{"formula": "LaThN₂Cl", "sg": "P3m1, No. 156", "xc": "r²SCANh", "enthalpy of formation [eV/atom]": -2.19}
{"formula": "thortveitite-type Sc₂Si₂O₇", "xc": "GGA-PBE", "enthalpy of formation [eV/atom]": -3.15}
{"formula": "SrH", "sg": "P3̄m1, No. 164", "xc": "HSEsol", "density [g/cm3]": 2.91, "E_hull (compound itself excluded from the hull) [meV atom⁻¹]": 68}
{"formula": "B6As", "sg": "R-3m", "xc": "r²SCAN", "volume per atom [Å3/atom]": 9.2}
{"formula": "Mg5N2S2", "sg": "P-3m1", "xc": "r²SCAN", "magnetization M [μ_B/atom]": 0.00}
{"formula": "B1 BaTe", "xc": "r²SCAN", "density [g/cm3]": 4.99, "atomisation energy per atom [eV/atom]": 4.27, "experiment": "density 5.13 g/cm³ (298 K), cohesive energy 707 kJ/mol (heats of formation)"}
{"formula": "ZrPd2Zn", "sg": "P63/mmc", "xc": "a learned potential, harmonic, on a structure that the potential relaxed and DFT didn't", "lowest zone-center optical phonon frequency (MLIP, imaginary shown as negative) [1/cm]": 75, "highest Γ-point phonon frequency without LO-TO splitting (machine-learning potential) [1/cm]": 225, "minimum phonon frequency over cell-doubling q-points with a machine-learned interatomic potential (negative values denote imaginary frequencies) [1/cm]": 41, "MLIP minimum phonon frequency ω_min (negative if imaginary, otherwise 0) [1/cm]": 0, "highest phonon wavenumber calculated with a machine-learning force field [1/cm]": 239, "MLIP-predicted mean phonon wavenumber [1/cm]": 147}
{"formula": "TlB3O6", "sg": "C2", "xc": "HSE06", "computed band-gap energy [eV]": 3.36}
{"formula": "MnInAlS₄", "sg": "I4̄, No. 82", "xc": "r²SCAN", "volume per atom [Å3/atom]": 23.2}
{"formula": "bowieite (Rh₂S₃)", "case": "no spin", "xc": "GGA-PBE", "computed min. direct gap [eV]": 0.20, "experiment": "Rh2S3 (Pbcn): band gap 0.8 eV (300 K, thermal activation)"}
{"formula": "SbSF", "sg": "Cmc2₁, No. 36", "xc": "r²SCAN+D4", "density [g/cm3]": 4.59, "E_hull (compound itself excluded from the hull) [meV atom⁻¹]": 52}
{"formula": "LiCdAlF₆", "sg": "R3̄, No. 148", "xc": "r²SCAN+rVV10", "bulk modulus B [GPa]": 21}
{"formula": "As2O3", "sg": "Fdd2", "xc": "r²SCAN+rVV10", "density [g/cm3]": 3.93, "atomisation energy per atom [eV/atom]": 4.21, "experiment": "As2O3 (amorphous): density 3.738 g/cm³ (298 K); As2O3 (phase not stated): cohesive energy 4.16 eV per atom (heats of formation)"}
{"formula": "Na₅IO₆", "sg": "C2/m, No. 12", "case": "species: CO2", "xc": "r²SCAN", "energy liberated on incorporation of CO₂ [eV per molecule]": 0.98, "gravimetric CO₂ uptake in the first step [%]": 26.1}
{"formula": "V₃BC", "sg": "C2/m, No. 12", "xc": "r²SCAN", "enthalpy of formation [eV/atom]": -0.67}
{"formula": "MgTiN₂", "sg": "R3̄m, No. 166", "xc": "GGA-PBE", "enthalpy of formation [eV/atom]": -1.31}